Within DFT (r2SCAN), Hg2MgSTe2(100) in Imm2, #44 (film 8.9 angstroms in thickness) is found to have a theoretical min. direct gap of 0.890 eV.
Mg5CdO6(100) in C2/m, #12 (film 9.2 angstroms in thickness) was studied in DFT (r2SCAN), where its theoretical min. direct gap equals 1.487 eV.
Sr2MoRuO6(100) in I4/m, #87 (film 8.4 angstroms in thickness) was studied in DFT (PBE) (remark: doubtful: the gap is so narrow that the bands may be crossed or inverted), where its theoretical min. direct gap equals 0.135 eV.
A two-dimensional structure of BiSbSeTe2 in C2/m, #12 (1-layer) was studied in PBE0@PBE, where its theoretical min. direct gap equals 2.045 eV.
Ga2AlPAs2 in Imm2 was studied in DFT (LDA), where its theoretical min. direct gap equals 0.893 eV.
Within WC, InGa2P3(110) in Cmc21, #36 (film 3.9 angstroms in thickness) is found to have a theoretical min. direct gap of 2.221 eV.
A two-dimensional structure of boron phosphide in P63/mmc, #194 (2 monolayers) was studied in hybrid DFT (HSE06), where its theoretical min. direct gap equals 0.838 eV. In experiments on BP (F-43m), the smallest direct gap is 4.25 eV (film, photo- and electroreflectance).
Within DFT (LDA), GeSi2N4(100) in P21/m, #11 (film 13.5 angstroms in thickness) is found to have a theoretical min. direct gap of 1.472 eV.
A two-dimensional structure of BiSbSe2Te in R3m, #160 (3 monolayers) was studied in HSE06@PBE, where its theoretical min. direct gap equals 0.850 eV. In the lab, bulk BiSbSe2Te (tetradymite solid solution, R-3m) shows a band gap of 0.3 eV (77 K, scanning tunneling spectroscopy).
Within HSE06@PBE, a two-dimensional structure of W4SeS7 in R3m, #160 (1-layer) is found to have a theoretical min. direct gap of 2.357 eV.
rocksalt potassium chloride was studied in DFT (r2SCAN), where its theoretical min. direct gap equals 5.833 eV. Experimentally, KCl (Fm-3m) has a band gap of 8.5 eV.
GaAl2As2P(11-20) in P3m1, #156 (film 4.0 angstroms in thickness) was studied in PBEsol+D3(BJ), where its theoretical min. direct gap equals 2.028 eV.
Within hybrid DFT (HSE06), PbSiC2 in P3m1, #156 is found to have a theoretical min. direct gap of 1.454 eV.
Within HSEsol, cubic strontium fluoride in Fm-3m, #225 is found to have a theoretical min. direct gap of 9.066 eV.
Zn2AsBr(11-20) in R3m, #160 (film 6.1 angstroms in thickness) was studied in hybrid DFT (HSE06), where its theoretical min. direct gap equals 2.333 eV.
rutile-type silica(110) (film 11.9 angstroms in thickness) was studied in HSE06@PBE, where its theoretical min. direct gap equals 5.983 eV. Measurements on bulk SiO2 (P42/mnm) find an optical gap of 8.75 eV (single crystal, 290 K, optical absorption threshold).
InGa3Se4 in Cm, #8 was studied in r2SCAN+rVV10, where its theoretical min. direct gap equals 1.127 eV.
Within hybrid DFT (HSE06), A-type lanthanum oxide is found to have a theoretical min. direct gap of 5.494 eV. As measured, La2O3 (C-form, Ia-3) has an optical gap of 5.6 eV (film, onset of strong absorption, UV absorption edge).
Within HSE06@PBE, a two-dimensional structure of Bi3SbTe6 in Cm, #8 (2 monolayers) is found to have a theoretical min. direct gap of 0.801 eV.
Within HSE06@PBE, a sheet of Ge2SeTe in P21/m (1 layer) is found to have a theoretical min. direct gap of 1.429 eV.
The (110) surface of chalcopyrite CuInSe2 in I-42d (8.2 Å film) was studied in MS2, where its theoretical min. direct gap equals 0.825 eV. When bulk CuInSe2 (chalcopyrite, I-42d) is measured, the band gap is 1.04 eV (single crystal, 300 K, spectroscopic ellipsometry).
The (11-20) surface of wurtzite MgSe in P63mc (10.5 Å film) was studied in HSE06@PBE, where its theoretical min. direct gap equals 3.737 eV. As measured, bulk MgSe (zinc blende, F-43m) has a band gap of 4.05 eV (300 K).
The (11-20) surface of GaAlO3 in R3c (4.9 Å film) was studied in HSE06@PBE, where its theoretical min. direct gap equals 3.525 eV. When GaAlO3 (alloy, R-3c) is measured, the band gap is 6.45 eV (film, XPS energy-loss onset).
Within HSE06@PBE, WMoO6 in Pmc21, #26 is found to have a theoretical min. direct gap of 3.903 eV.
InGaAl2N4 in I-4, #82 was studied in DFT (PBE), where its theoretical min. direct gap equals 1.946 eV.
Within HSEsol, a slab cut parallel to the (010) plane of gold monoselenide (about 8 Å thick, with silver in place of the outermost gold) is found to have a theoretical min. direct gap of 0.694 eV.
zincblende cadmium sulfide was studied in SCAN, where its theoretical min. direct gap equals 1.455 eV. Experimentally, it has a band gap of 2.4 eV (zincblende, 300 K, direct).
Within BLYP+D3(BJ), tin disulfide(001) in Fd-3m, #227 (film 10.6 angstroms in thickness) is found to have a theoretical min. direct gap of 0.800 eV. Experimentally, bulk SnS2 (P-3m1) has a smallest direct gap of 2.88 eV (optical measurement).
WSSe in R3m, #160 was studied in HSE06@PBE, where its theoretical min. direct gap equals 2.338 eV. In the lab, WSSe (alloy, P63/mmc) shows an optical gap of 1.77 eV (1 layer, micro-photoluminescence peak).
A two-dimensional structure of Sn2S3Se in Cm, #8 (1-layer) was studied in hybrid DFT (HSE06), where its theoretical min. direct gap equals 1.889 eV.
Within DFT (r2SCAN), lutetium oxide(0001) in P-3m1, #164 (film 16.9 angstroms in thickness) is found to have a theoretical min. direct gap of 4.816 eV. In the lab, bulk Lu2O3 (Ia-3) shows a band gap of 5.5 eV (optical edge).
Within DFT (LDA), monoclinic gallium oxide(001) (film 11.2 angstroms in thickness) is found to have a theoretical min. direct gap of 1.315 eV. In the lab, bulk Ga2O3 (β, monoclinic, C2/m) shows a smallest direct gap of 4.76 eV.